| compound | space group | case | experiment | functional | result |
|---|---|---|---|---|---|
| iron(III) fluoride | P63/mmc | - | FeF3 (Fd-3m): ordered moment = 3.32 μB (for Fe, by neutron scattering); FeF3 (R-3c): saturation magnetisation = 0.004 T (300 K, weak ferromagnetic moment) | r2SCAN+U | maximum on-site magnetic moment 4.05 Bohr magnetons; magnetization 0.00 T; energy of the lowest non-ferromagnetic order relative to the ferromagnetic state -85 meV per magnetic atom |
| Mn3O2Se | C2/c | - | - | r2SCAN | maximum on-site magnetic moment 4.15 Bohr magnetons; magnetization 0.00 T; energy of the lowest non-ferromagnetic order relative to the ferromagnetic state -207 meV per magnetic atom |
| LaScCo2C2 | P21 | - | - | PBEsol | D_calc 6.86 g/cm3; electronic DOS g(EF) 0.52 per eV per atom |
| MgHf | P-3m1 | no spin | - | r2SCAN | V/N 22.6 Å^3/atom |
| SrGePN3 | P21 | - | - | r2SCAN | V/N 14.4 Å^3/atom |
| Mo7Si3 | P-1 | - | - | r2SCAN | net magnetic moment μ 0.00 μB per atom |
| NaAl(CO3)2 | R-3 | - | - | the RPA on formation and cohesion (on r2SCAN's orbitals) | formation energy from exact exchange plus RPA correlation (EXX+RPA) -2.11 eV atom⁻¹; RPA cohesive energy 5.43 eV atom⁻¹ |
| SnTlPm3Ca3N2 | R-3m | - | - | HSE06 | bulk modulus calculated with the HSE06 hybrid functional 68 GPa; modulus of rigidity from HSE06 56 GPa; Young's modulus calculated with HSE06 132 GPa |
| FeLi2N2 | Ibam | (010)-oriented surface | - | PBEsol | E_vac − EF 2.61 eV |
| SnSi | C2/c | no spin | - | r2SCAN+rVV10 | V/N 27.5 Å^3/atom |
| V3Mn2O8 | P63 | - | - | r2SCAN+U | maximum on-site magnetic moment 4.11 Bohr magnetons; magnetization 1.05 T; energy of the lowest non-ferromagnetic order relative to the ferromagnetic state 2 meV per magnetic atom |
| Nb5Mg3Ca | P4/nmm | - | - | r2SCAN | formation enthalpy 0.01 eV atom⁻¹ |